rhombohedral InSb3Te6 [R3m, no. 160] / PBE+D3(BJ) / volume 31.1 A^3/atom
orthorhombic TaVO4 [Cmmm, no. 65], at 5 GPa / PW91 / volume 11.0 A^3/atom
monoclinic NbHf5N6 [P2/m, no. 10] / vdW-DF-cx / volume 11.4 A^3/atom
monoclinic Sc3BN4 [P21/m, no. 11] / PET-OMat-S (machine-learned potential) / volume 11.5 A^3/atom
trigonal Ge2SbGaTe5 [P3m1, no. 156], -0.8% biaxial strain in the (0001) plane / rev-vdW-DF2 / volume 28.2 A^3/atom
trigonal zinc germanium nitride [P3m1, no. 156] / DFT-PBE / volume 12.1 A^3/atom; vs observed: ZnGeN2 (Pna21): volume 11.40 Å³/atom (diffraction)
InAlO3 [R3], -1.5% biaxial strain in the (0001) plane / DFT-PBEsol / volume 11.0 A^3/atom
GaAl3S6 [Cm] / DFT-PBEsol / volume 18.6 A^3/atom
purple plague (AuAl2) [Fm-3m], +1.6% uniaxial strain along [001] / EAM (force field) / volume 19.8 A^3/atom; vs observed: unstrained AuAl2 (Fm-3m): volume 18.00 Å³/atom (diffraction)
trigonal ordered Cd0.5Mg0.5Te [P3m1, no. 156] / DFT-PBE / volume 35.2 A^3/atom
TaI4 [P4/mcc] / DFT-PBE / volume 50.8 A^3/atom
orthorhombic NbNBr [Pmn21, no. 31] / SevenNet-0 (machine-learned potential) / volume 24.9 A^3/atom
monoclinic AlSc3O6 [Cm, no. 8] / DFT-PBE / volume 11.6 A^3/atom
orthorhombic Al11NiTa4 [C222, no. 21], +2% biaxial strain in the (001) plane / SevenNet-0 (machine-learned potential) / volume 16.0 A^3/atom
alpha-aluminium arsenate / DFT-PBEsol / volume 13.9 A^3/atom; vs observed: volume 13.61 Å³/atom (173 K, diffraction)
trigonal ordered Mg0.5Zn0.5O [P3m1, no. 156], at 6 GPa / PBEsol+U / volume 11.4 A^3/atom
cubic Al3O4 [Fd-3m, no. 227] / PET-OMat-S (machine-learned potential) / volume 9.9 A^3/atom
orthorhombic ordered AgIn0.5Al0.5Se2 [Fmm2, no. 42] / MACE-MPA-0 (machine-learned potential) / volume 27.1 A^3/atom
orthorhombic ordered Cs0.5Rb0.5InBr0.5Cl2.5 [Imm2, no. 44] / PET-OMat-S+D3(BJ) (machine-learned potential) / volume 33.9 A^3/atom
GaBNAs [P3m1], at 1 GPa / rev-vdW-DF2 / volume 13.9 A^3/atom
rhombohedral NiMn6Dy3C2 [R-3m, no. 166] / DFT-PBE / volume 13.9 A^3/atom
orthorhombic HfLaNO2 [I212121, no. 24] / DFT-r2SCAN / volume 13.8 A^3/atom
trigonal selenium / DFT-PBEsol (remark: doubtful: it relaxed to a cell whose proportions differ from the given one's by over 8%) / volume 24.1 A^3/atom; vs observed: volume 27.26 Å³/atom (diffraction)
trigonal ordered MoSe0.5Te1.5 [P3m1, no. 156] / PBE+D3(BJ) / volume 23.0 A^3/atom
trigonal Hf3CN2 [P-3m1, no. 164], +0.8% biaxial strain in the (0001) plane / PET-MAD-S 1.6 (machine-learned potential) / volume 12.1 A^3/atom
rhombohedral PtZr3S8 [R-3m, no. 166] / PET-MAD-S 1.6 (machine-learned potential) / volume 22.9 A^3/atom
orthorhombic HfGe3O8 [Cmmm, no. 65], -3.6% biaxial strain in the (001) plane / DFT-r2SCAN / volume 9.7 A^3/atom
TiSnS4 [Imma], -1% uniaxial strain along [001] / PET-MAD-S 1.6 (machine-learned potential) / volume 21.7 A^3/atom
tetragonal AgInTe2 [P-421m, no. 113], +1.5% biaxial strain in the (100) plane / DFT-PBE / volume 30.2 A^3/atom; vs observed: unstrained AgInTe2 (I-42d): volume 33.02 Å³/atom (diffraction)
orthorhombic Al2B4N5P [Amm2, no. 38] / PBE+D3(BJ) / volume 12.6 A^3/atom
tetragonal ordered Sn0.5Ge0.5S [P4/mmm, no. 123] / DFT (LDA) / volume 20.9 A^3/atom
monoclinic PdPtTi2Si4 [Pm, no. 6], -1.2% biaxial strain in the (100) plane / MACE-MPA-0 (machine-learned potential) (remark: doubtful: it relaxed to a cell whose proportions differ from the given one's by over 8%) / volume 15.6 A^3/atom